Simulation summary

With r2SCAN meta-GGA, we obtain for In2Ga3As3P2 [R3m] a volume per atom of 24 Å^3/atom. With r2SCAN meta-GGA, we obtain for monoclinic Sr3NF3 [P21/m, no. 11] a volume per atom of 19 Å^3/atom. With r2SCAN+D3(BJ), we obtain for trigonal Sn3HfSSe7 [P3m1, no. 156] ((0001)-plane biaxial strain: +2.4%) a volume per atom of 26 Å^3/atom. Calculations on cubic GaRuGe [F-43m, no. 216] with HISS yield a volume per atom of 16 Å^3/atom. Calculations on tetragonal Pb2W4La2SiGeC2 [I4mm, no. 107] with GGA-PBEsol yield a volume per atom of 18 Å^3/atom. With PET-OMat-S (machine-learned potential), we obtain for Mn6InGaC2 [Fm-3m] a volume per atom of 12 Å^3/atom. Calculations on triclinic BaB2ZrS3O3 [P1, no. 1] with GGA-PBEsol yield a volume per atom of 17 Å^3/atom. Calculations on Mg2SnGeN4 [Pmn21] (-1.5% uniaxial strain along [100]) with GGA-PBEsol yield a volume per atom of 13 Å^3/atom. With r2SCAN+SOC, we obtain for ZrMo2C [Cmmm] a volume per atom of 15 Å^3/atom. Calculations on orthorhombic MgCd2S2Te [Imm2, no. 44] with HSE06 hybrid DFT yield a volume per atom of 28 Å^3/atom. Calculations on CuC2NH2Br [P-1] (-2.4% biaxial strain in the (010) plane) with rev-vdW-DF2 yield a volume per atom of 14 Å^3/atom. Experiment gives unstrained CuC2NH2Br (P-1) a volume of 13.89 Å³/atom (120 K, diffraction). With r2SCAN meta-GGA, we obtain for L21 AlCu2Hf a volume per atom of 15 Å^3/atom. With PET-OMAD-S+D3(BJ) (machine-learned potential), we obtain for monoclinic Zr2Cu4Se3S3 [Cm, no. 8] a volume per atom of 18 Å^3/atom. Calculations on orthorhombic Au4ScHfMg2Sr2 [C222, no. 21] with HSE06 hybrid DFT yield a volume per atom of 25 Å^3/atom. With r2SCANh, we obtain for hexagonal ordered Cd0.5Zn0.5O [P63/mmc, no. 194] a volume per atom of 15 Å^3/atom. Calculations on tetragonal AlFeMnMo [P4mm, no. 99] ((100)-plane biaxial strain: +1.2%) with GGA-PBEsol yield a volume per atom of 12 Å^3/atom. Calculations on VSe2 [R3m] with r2SCAN+D3(BJ)-ATM yield a volume per atom of 21 Å^3/atom. Calculations on Cs3Li3Sb2 [R-3m] with DFT-LDA yield a volume per atom of 36 Å^3/atom. With r2SCAN meta-GGA, we obtain for trigonal Mn3Hg3Se4Te2 [P3m1, no. 156] (remark: not the ground state) a volume per atom of 30 Å^3/atom. Calculations on monoclinic In6P3Sb2As [C2/m, no. 12] with DFT-LDA yield a volume per atom of 23 Å^3/atom. With GGA-PBEsol, we obtain for trigonal Au2SrBaP2 [P-3m1, no. 164] a volume per atom of 24 Å^3/atom. With BEEF-vdW, we obtain for triclinic GaAlIn2Te4 [P1, no. 1] a volume per atom of 35 Å^3/atom. Calculations on tetragonal B2NP [I-42d, no. 122] (+1% [100] uniaxial strain) with GGA-PBEsol yield a volume per atom of 9 Å^3/atom. With HISS, we obtain for RhAu [I41/amd] a volume per atom of 16 Å^3/atom.